First-principles data

Crystal; Symmetry; Method; Result; lab value
kesterite copper zinc germanium selenide; -; Slack's formula on r2SCAN's elastic constants; κL (Slack, 300 K) 3.5 W/mK; Cu2ZnGeSe4 (phase not stated): thermal conductivity = 3.21 W/(m K) (300 K)
lutetium iron oxide (Lu₂FeO₄); I4₁/amd, #141; r2SCAN+U; magnetic moment per atom 0.00 μB per atom; -
bismuth orthoborate (BiBO₃); P2₁/c, #14; HSE06; cell volume per atom 13.4 Å³/atom; volume = 13.07 Å³/atom (diffraction)
scandium titanium manganese carbide (Sc₂TiMnC₄); Immm, #71; PBE; magnetic moment per atom 0.15 μB per atom; -
TlFe(SeO₄)₂; P321, #150; r²SCAN; calculated Eg^dir 1.81 eV; -
KMnWF6; R3; PBE with spin-orbit coupling in second variation; "MAE per unit volume K (PBE) 2.48 MJ/m³; PBE magnetic anisotropy energy (MAE) per magnetic atom 1.110 meV; orbital part of the moment on the most strongly magnetic atom with the Perdew-Burke-Ernzerhof functional 0.017 μ_B"; -
Y-U-Os compound Y₂UOs₂; P4/mbm, #127; r²SCAN; E_form -0.26 eV/atom; -
gallium phosphate (GaPO₄); I4̄, #82; r²SCAN; cell volume per atom 14.9 Å³/atom; GaPO4 (P3121): volume = 12.74 Å³/atom (293 K, diffraction)